Computed values

ferric vanadate [Cmcm]; r2SCAN0 (remark: not the ground state); calculated band-gap energy 4.1 eV; vs experimental value: FeVO4 (phase I, P-1): band gap = 2.1 eV
CsRbSnF6 [P3m1], (10-10) plane strained biaxially by +2%; PBEsol+D3(BJ); calculated band-gap energy 5.4 eV
Hg11Ga4P4Cl16 [C2/m], +2% uniaxial strain along [001]; HSE06@PBE; calculated band-gap energy 2.8 eV
SiPCl [P1], -1.6% uniaxial deformation along [001]; HSE06@PBE; calculated band-gap energy 1.3 eV
CdZnS2 [P3m1], P3m1 order with 25% unlike pairs; rSCAN; calculated band-gap energy 1.8 eV
ordered Ge0.5Si0.5O2 [C2221], under uniaxial strain of +2% in the [001] direction, other dimensions fixed; HSE06@PBE; calculated band-gap energy 6.3 eV
CdSnMg2O4 [Imm2]; GGA-PBEsol; calculated band-gap energy 0.8 eV
BC2N [P2221]; rSCAN; calculated band-gap energy 2.5 eV; vs experimental value: BC2N (phase not stated): band gap = 2.0 eV
ZrSn4S10 [P-3m1], (0001) plane strained biaxially by -0.8%; HSE06@PBE; calculated band-gap energy 1.9 eV
Zr2VN [P63/mmc], using the Zr2AlN cell parameters; r²SCAN; calculated band-gap energy 0.0 eV
columbite titanium dioxide; HSE06; calculated band-gap energy 4.2 eV; vs experimental value: TiO2 (Pbcn): band gap = 3.18 eV (powder, nanostructure, valence-loss EELS and UV-VIS diffuse reflectance)
Ba2ZnMoO6 [Fm-3m], -2.25% biaxial strain in (001), no Poisson relaxation; HSE06@PBE; calculated band-gap energy 4.1 eV
ordered GaAs0.5Sb0.5 [P3m1], (0001) plane strained biaxially by +3%; PBE+D3(BJ); calculated band-gap energy 0.0 eV; vs experimental value: unstrained GaAs0.5Sb0.5 (alloy, F-43m): band gap = 0.81 eV
RbYCr2O6 [P4/mmm]; RPBE; calculated band-gap energy 0.0 eV
tetragonal perovskite PTO; r2SCANh; calculated band-gap energy 2.8 eV
ordered AlP0.75As0.25 [R3m], shear strain of +4.5% between the [0001] and [11-20] directions; r²SCAN; calculated band-gap energy 1.5 eV